As measured, CoS (P63/mmc) has a volume of 12.66 Å³/atom (diffraction). Within r2SCANh, cobaltous sulfide (F-43m, No. 216) is found to have a volume of 19 Å^3/atom. Within r2SCAN+U, LiMnBO3 (P-6) is found to have a maximum local magnetic moment of 4.14 μB, a magnetisation μ0M of 0.00 T and an E(lowest non-FM order) − E(FM) of -13 meV per magnetic atom.